How well do first-principles methods describe CaPtIn2 (Cmcm)?

Resistivity at 300 K: calculated: PBEsol with spin–orbit coupling 16 μΩ cm; r2SCAN 15 μΩ cm | expt.: 20 μΩ cm (295 K)
Band gap: calculated: BLYP 0.00 eV; HSE06 0.00 eV; PBEsol 0.00 eV; optB88-vdW 0.00 eV; SG4 0.00 eV; optB86b-vdW 0.00 eV; r2SCAN+SOC 0.00 eV; r2SCAN 0.00 eV | expt.: 0 eV (metallic, no gap)